Computed values

Ga4P3Sb (space group Amm2, No. 38), +0.5% uniaxial strain along [100]; DFT (PBE); maximum distance from P to its first-shell neighbors 2.479 Å; mean lateral strain ε_lat -0.106 %
TiVO4 (space group P2, No. 3); RPBE (remark: doubtful: it includes the strain energy of another functional's geometry); E_f -2.62 eV/atom
AlBP2 (space group P3m1), +1% biaxial strain in the (0001) plane; SCAN; hole effective mass (harmonic mean over directions) 0.430 mₑ
Co2MnTi (space group Fm-3m, No. 225), on the lattice of Co2MnGa; DFT (PBE); average nearest-neighbor distance ⟨dNN⟩ 2.475 Å; average Ti-site bond length (8 nearest neighbors) 2.475 Å
Zn4Sn2SiGeN8 (space group P1, No. 1), -3% biaxial strain in the (001) plane, other dimensions held; PW91; calculated electronic band gap 1.61 eV
Na2BaNBr (space group P4/mmm, No. 123), +3% biaxial strain in the (110) plane, other dimensions held; PBE+D3(BJ); electronic DOS in a window of about ±0.2 eV centered on the Fermi energy 0.276 states/eV per atom
corundum-type indium(III) oxide, -1% biaxial strain in the (0001) plane; DFT (PBE); strain energy Es 2.604 meV atom⁻¹; mean in-plane stress σ∥ (positive = tensile) -2.959 GPa
Ag2NiSn (space group Pmmn), at 20 GPa; DFT (PBE); average volume per atom 15.1 Å3/atom
ScYAl2N4 (space group Pm); DFT (PBEsol); electron effective mass m* 0.28 mₑ
Mn2Rh3Ni3 (space group P-4m2, No. 115); DFT (PBE); calculated electronic band gap 0.00 eV
Ni5Au7AgSb3 (space group Amm2, No. 38); DFT (PBEsol); average volume per atom 16.1 Å3/atom
1T-tin(IV) sulfide, +2% biaxial strain in the (0001) plane; PBE+D3(BJ); average volume per atom 23.0 Å3/atom
Ti2Pd3 (space group Cmcm, No. 63); DFT (PBE) (remark: doubtful: the average over energy may be far from the value at the Fermi level itself, and can even change the other way); electronic DOS in a window of about ±0.4 eV centered on the Fermi energy 0.922 states/eV per atom
hcp Ir (space group P63/mmc), -2% biaxial strain in the (0001) plane; DFT-LDA (remark: doubtful); average band velocity magnitude at EF 6.030 10⁵ m/s
2H-aluminum nitride, at 6 GPa; DFT (PBE) (remark: without LO-TO splitting); highest Γ-point phonon frequency 731 cm⁻¹ [experimental value: AlN (F-43m): highest zone-centre phonon = 646 cm⁻¹ (film, infrared spectroscopic ellipsometry)]
ZrTa7Si8 (space group Pmmm, No. 47); MACE-MPA-0 (machine-learned potential); E_f -0.27 eV/atom
InGaPSb (space group R3m); optB88-vdW; average volume per atom 28.5 Å3/atom
NbNi9Al2 (space group P4/mmm, No. 123), -1.5% uniaxial strain along [100]; WC (remark: doubtful); electronic DOS in a window of about ±0.4 eV centered on the Fermi energy 0.500 states/eV per atom
β-K2SO4-type barium orthosilicate, +1.5% biaxial strain in the (010) plane; r2SCAN meta-GGA; average volume per atom 16.5 Å3/atom [experimental value: unstrained Ba2SiO4 (Pnma): volume = 15.84 Å³/atom (diffraction)]
SnZnO2 (space group P4mm, No. 99); PBE+D3(BJ); a 3.872 Å; lattice parameter c 4.453 Å; ρ_calc 5.373 g cm⁻³; average nearest-neighbor distance ⟨dNN⟩ 2.069 Å
Cd2SSe (space group P-4m2), +1% uniaxial strain along [100]; HSE06@PBE; calculated electronic band gap 1.49 eV
rock salt lanthanum arsenide, -1.2% biaxial strain in the (001) plane; DFT (PBEsol) (remark: doubtful); electronic DOS in a window of about ±0.2 eV centered on the Fermi energy 0.109 states/eV per atom
MnBi (space group P63/mmc), spins alternating (10-10) planes; RPBE; electronic DOS in a window of about ±0.4 eV centered on the Fermi energy 0.762 states/eV per atom; largest local magnetic moment (spin contribution) 3.425 μB [experimental value: MnBi (P63/mmc): ordered moment = 3.8 μB (powder, for Mn, 293 K, form factor extrapolated to H = 0, neutron diffraction)]
Ba2BiTaO6 (space group P4/mmm, No. 123), at 2.5 GPa; DFT (PBEsol); average volume per atom 15.4 Å3/atom
MnCoNiPb (space group F-43m, No. 216); DFT (PBE); ρ_calc 10.79 g cm⁻³; average nearest-neighbor distance ⟨dNN⟩ 2.667 Å; a 6.160 Å; average Pb-site bond length (8 nearest neighbors) 2.667 Å
Ge3SiO8 (space group C2/m); PBE+D3(BJ); electron effective mass m* 0.28 mₑ
MnVC2 (space group P-6m2, No. 187), -3% uniaxial strain along [0001], other dimensions held; MACE-MPA-0 (machine-learned potential); strain energy Es 13.81 meV atom⁻¹; uniaxial stress (tension positive) -17.72 GPa
PbTiO2S (space group Amm2, No. 38), at 8 GPa; revTPSS; calculated Eg (direct) 0.519 eV
strontium zinc tungstate (space group P2_1/c, No. 14), -2% biaxial strain in the (001) plane; MACE-MPA-0 (machine-learned potential); average volume per atom 12.9 Å3/atom [experimental value: unstrained Sr2ZnWO6 (P21/c): volume = 12.52 Å³/atom (diffraction)]
TiSnO4 (space group Pnc2, No. 30); rigid-ion Morse (force field); average volume per atom 11.1 Å3/atom
YTeCl (space group P6_3mc, No. 186); PBE+D3(BJ); electron effective mass m* 0.57 mₑ
lanthanum scandate (space group P-3m1, No. 164); DFT (PBE); electron effective mass m* 1.75 mₑ